DFT results

PdAl3 (space group P21/m) by r2SCAN → elastic shear modulus 40 GPa, E 108 GPa
ordered Hg₀.₅Zn₀.₅Se (space group No. 122) by r2SCAN → r2SCAN electronic dielectric constant 9.10
TiO(SO₄) (titanium oxide sulfate) (space group No. 62) by HSE06 → calculated E_gap 3.8 eV
Ag₂HgGeSe₂S₂ (space group No. 5) by a fit to the RPA's screening (on r2SCAN's bands) → range-separation parameter 1.21 Å⁻¹
Li3MgAg6 (space group P4mm) by r2SCAN → incompressibility 58 GPa
Y₄Se₃S₂ (space group No. 12), (001) slab by PBEsol → E_surf 0.6 J m⁻²
NaSbF₆ (sodium antimony hexafluoride) (space group No. 225) by r2SCAN+rVV10 → elastic shear modulus 11 GPa, E 30 GPa
TaB (tantalum monoboride) (space group No. 141) by r2SCAN → crystallographic density D_x 14.18 g/cm^3, cohesive energy per atom 7.94 eV atom⁻¹, density of states at the Fermi level 0.22 per eV per atom; vs experiment: TaB (Cmcm): density = 14.3 g/cm³ (given as specific gravity)
AlHf27N27 (space group F-43m), no spin by r2SCAN → average volume per atom 12 Å^3/atom
ZrO₂ (zirconium(IV) oxide) (space group No. 137) by r2SCAN → crystallographic density D_x 6.04 g/cm^3, decomposition energy ΔE_d (compound minus competing phases) 27 meV per atom, cohesive energy per atom 7.49 eV atom⁻¹; vs experiment: density = 6.1 g/cm³ (tetragonal, theoretical density); ZrO2 (P21/c): cohesive energy = 7.59 eV per atom (atomization enthalpy at 298 K, from measured heats, thermochemical cycle)
SnTeS (space group No. 14) by r2SCAN+rVV10 → formation enthalpy -0.3 eV atom⁻¹
CaCu2Al3 (space group P6/mmm) by r2SCAN → net magnetic moment μ 0.0 μ_B/atom
NaAgBi (space group No. 187) by r2SCAN → net magnetic moment μ 0.0 μ_B/atom
ordered AlAs₀.₅P₀.₅ (space group No. 115) by r2SCAN → net magnetic moment μ 0.0 μ_B/atom
AgAuTeS₃ (space group No. 14) by r2SCAN → formation enthalpy 0.0 eV atom⁻¹
ZrIr₂Si₂ (space group No. 139) by r2SCAN → formation enthalpy -1.0 eV atom⁻¹
Ti3PtC (space group Imma), (031) surface by r2SCAN → work function 4.3 eV
pyrite-type magnesium ditelluride by HSE06 → calculated minimum vertical gap between the valence and conduction bands 1.87 eV, calculated electronic band gap E_g with SOC included 1.76 eV
LiMg2IO6 (space group R3) by a hybrid's calculation of manganese's light (HSE06 ΔSCF on r2SCAN+U's structure, scaled to measurement) → Mn²⁺ emission energy 1.654 eV
ThNi₂Sn₂ (space group No. 129), (102) slab, no spin by r2SCAN → E_surf 1.3 J m⁻²
LiBiO2 (space group Ibam) by the RPA on parting layers (on PBEsol's orbitals, with r2SCAN+rVV10's spacing and relaxation) → RPA exfoliation energy 25.0 meV/Å^2
Ag₂MoBr₆ (space group No. 163), (101̄0) slab by r2SCAN+rVV10 → CO adsorption energy E_ads from the exchange-correlation functional used in this trial -0.305 eV
ScCo₂Ga₃ (space group No. 63) by r2SCAN → formation enthalpy -0.3 eV atom⁻¹
SrPtTeO₆ (space group No. 149) by r2SCANh → calculated E_gap 3.7 eV